Calculated properties

Cu2CdSiTe2S2 (C2)
functional: r²SCAN
lattice thermal conductivity κa at room temperature from r2SCAN BTE calculations: 3.59 W/(m K)
phonon thermal conductivity along b at room temperature from r²SCAN Boltzmann transport calculations: 3.90 W/(m K)
lattice contribution to the c-axis thermal conductivity at room temperature from Boltzmann transport theory at the r2SCAN level: 3.86 W/(m K)
thermal-conductivity-weighted median phonon mean free path at room temperature from r2SCAN BTE calculations: 137.2 nm
isotopically pure average lattice thermal conductivity at room temperature (r2SCAN, BTE): 3.80 W/(m K)
Γ_4ph/Γ_total of heat-carrying phonons at room temperature (r2SCAN, BTE): 13.3 %

aluminum arsenide
functional: r²SCAN
lattice thermal conductivity κa at room temperature from r2SCAN BTE calculations: 101.92 W/(m K)
phonon thermal conductivity along b at room temperature from r²SCAN Boltzmann transport calculations: 101.92 W/(m K)
lattice contribution to the c-axis thermal conductivity at room temperature from Boltzmann transport theory at the r2SCAN level: 101.92 W/(m K)
thermal-conductivity-weighted median phonon mean free path at room temperature from r2SCAN BTE calculations: 415.0 nm
isotopically pure average lattice thermal conductivity at room temperature (r2SCAN, BTE): 101.92 W/(m K)
Γ_4ph/Γ_total of heat-carrying phonons at room temperature (r2SCAN, BTE): 18.0 %
experimental value: thermal conductivity 0.8 W/(cm K), or 80 W/(m K) (zincblende), thermal conductivity 84 W/(m K) (sphalerite, 300 K)

calcium pyrovanadate (P-1)
functional: r2SCAN+rVV10
lattice thermal conductivity κa at room temperature from r2SCAN BTE calculations: 2.58 W/(m K)
phonon thermal conductivity along b at room temperature from r²SCAN Boltzmann transport calculations: 2.11 W/(m K)
lattice contribution to the c-axis thermal conductivity at room temperature from Boltzmann transport theory at the r2SCAN level: 2.06 W/(m K)
thermal-conductivity-weighted median phonon mean free path at room temperature from r2SCAN BTE calculations: 6.8 nm
isotopically pure average lattice thermal conductivity at room temperature (r2SCAN, BTE): 2.33 W/(m K)
Γ_4ph/Γ_total of heat-carrying phonons at room temperature (r2SCAN, BTE): 14.4 %

Al2TeSe4 (I4/m)
functional: r²SCAN
lattice thermal conductivity κa at room temperature from r2SCAN BTE calculations: 3.61 W/(m K)
phonon thermal conductivity along b at room temperature from r²SCAN Boltzmann transport calculations: 3.61 W/(m K)
lattice contribution to the c-axis thermal conductivity at room temperature from Boltzmann transport theory at the r2SCAN level: 5.94 W/(m K)
thermal-conductivity-weighted median phonon mean free path at room temperature from r2SCAN BTE calculations: 47.3 nm
isotopically pure average lattice thermal conductivity at room temperature (r2SCAN, BTE): 4.48 W/(m K)
Γ_4ph/Γ_total of heat-carrying phonons at room temperature (r2SCAN, BTE): 7.5 %

ditellurium pentoxide (P21)
functional: r²SCAN
lattice thermal conductivity κa at room temperature from r2SCAN BTE calculations: 7.06 W/(m K)
phonon thermal conductivity along b at room temperature from r²SCAN Boltzmann transport calculations: 9.14 W/(m K)
lattice contribution to the c-axis thermal conductivity at room temperature from Boltzmann transport theory at the r2SCAN level: 3.48 W/(m K)
thermal-conductivity-weighted median phonon mean free path at room temperature from r2SCAN BTE calculations: 48.2 nm
isotopically pure average lattice thermal conductivity at room temperature (r2SCAN, BTE): 6.49 W/(m K)
Γ_4ph/Γ_total of heat-carrying phonons at room temperature (r2SCAN, BTE): 7.9 %

LiY2TlO (P4/mmm)
functional: r²SCAN
remark: without scattering by electrons; metallic, and in good metals electrons carry most of the heat; the lattice part leaves out scattering by electrons, so may be too high
lattice thermal conductivity κa at room temperature from r2SCAN BTE calculations: 7.21 W/(m K)
phonon thermal conductivity along b at room temperature from r²SCAN Boltzmann transport calculations: 7.21 W/(m K)
lattice contribution to the c-axis thermal conductivity at room temperature from Boltzmann transport theory at the r2SCAN level: 4.28 W/(m K)
isotopically pure average lattice thermal conductivity at room temperature (r2SCAN, BTE): 6.26 W/(m K)
r2SCAN-BTE phonon thermal conductivity at room temperature, maximised over all directions: 7.21 W/(m K)

CdBe3Se4 (R3m)
functional: r²SCAN
lattice thermal conductivity κa at room temperature from r2SCAN BTE calculations: 13.55 W/(m K)
phonon thermal conductivity along b at room temperature from r²SCAN Boltzmann transport calculations: 13.55 W/(m K)
lattice contribution to the c-axis thermal conductivity at room temperature from Boltzmann transport theory at the r2SCAN level: 5.76 W/(m K)
thermal-conductivity-weighted median phonon mean free path at room temperature from r2SCAN BTE calculations: 34.4 nm
isotopically pure average lattice thermal conductivity at room temperature (r2SCAN, BTE): 12.04 W/(m K)
Γ_4ph/Γ_total of heat-carrying phonons at room temperature (r2SCAN, BTE): 13.0 %

chalcopyrite zinc germanium arsenide
functional: r²SCAN
lattice thermal conductivity κa at room temperature from r2SCAN BTE calculations: 19.33 W/(m K)
phonon thermal conductivity along b at room temperature from r²SCAN Boltzmann transport calculations: 19.33 W/(m K)
lattice contribution to the c-axis thermal conductivity at room temperature from Boltzmann transport theory at the r2SCAN level: 20.07 W/(m K)
thermal-conductivity-weighted median phonon mean free path at room temperature from r2SCAN BTE calculations: 214.1 nm
isotopically pure average lattice thermal conductivity at room temperature (r2SCAN, BTE): 20.19 W/(m K)
Γ_4ph/Γ_total of heat-carrying phonons at room temperature (r2SCAN, BTE): 8.5 %
experimental value: thermal conductivity 0.11 W/(cm K) (300 K), thermal conductivity 11 W/(m K) (300 K)

Zn2Si2AsP3 (C2)
functional: r²SCAN
lattice thermal conductivity κa at room temperature from r2SCAN BTE calculations: 23.65 W/(m K)
phonon thermal conductivity along b at room temperature from r²SCAN Boltzmann transport calculations: 20.55 W/(m K)
lattice contribution to the c-axis thermal conductivity at room temperature from Boltzmann transport theory at the r2SCAN level: 24.73 W/(m K)
thermal-conductivity-weighted median phonon mean free path at room temperature from r2SCAN BTE calculations: 432.5 nm
isotopically pure average lattice thermal conductivity at room temperature (r2SCAN, BTE): 23.89 W/(m K)
Γ_4ph/Γ_total of heat-carrying phonons at room temperature (r2SCAN, BTE): 5.5 %

Ba2ThS4 (Pbam)
functional: r2SCAN+rVV10
lattice thermal conductivity κa at room temperature from r2SCAN BTE calculations: 2.93 W/(m K)
phonon thermal conductivity along b at room temperature from r²SCAN Boltzmann transport calculations: 2.72 W/(m K)
lattice contribution to the c-axis thermal conductivity at room temperature from Boltzmann transport theory at the r2SCAN level: 5.01 W/(m K)
thermal-conductivity-weighted median phonon mean free path at room temperature from r2SCAN BTE calculations: 41.9 nm
isotopically pure average lattice thermal conductivity at room temperature (r2SCAN, BTE): 3.57 W/(m K)
Γ_4ph/Γ_total of heat-carrying phonons at room temperature (r2SCAN, BTE): 7.0 %

LaAgOSe (P4/nmm)
functional: r²SCAN
lattice thermal conductivity κa at room temperature from r2SCAN BTE calculations: 2.34 W/(m K)
phonon thermal conductivity along b at room temperature from r²SCAN Boltzmann transport calculations: 2.34 W/(m K)
lattice contribution to the c-axis thermal conductivity at room temperature from Boltzmann transport theory at the r2SCAN level: 0.61 W/(m K)
thermal-conductivity-weighted median phonon mean free path at room temperature from r2SCAN BTE calculations: 3.2 nm
isotopically pure average lattice thermal conductivity at room temperature (r2SCAN, BTE): 1.77 W/(m K)
Γ_4ph/Γ_total of heat-carrying phonons at room temperature (r2SCAN, BTE): 15.1 %

Hg2CdZnS4 (I-42m)
functional: r²SCAN
lattice thermal conductivity κa at room temperature from r2SCAN BTE calculations: 1.43 W/(m K)
phonon thermal conductivity along b at room temperature from r²SCAN Boltzmann transport calculations: 1.43 W/(m K)
lattice contribution to the c-axis thermal conductivity at room temperature from Boltzmann transport theory at the r2SCAN level: 0.75 W/(m K)
thermal-conductivity-weighted median phonon mean free path at room temperature from r2SCAN BTE calculations: 8.5 nm
isotopically pure average lattice thermal conductivity at room temperature (r2SCAN, BTE): 1.22 W/(m K)
Γ_4ph/Γ_total of heat-carrying phonons at room temperature (r2SCAN, BTE): 38.6 %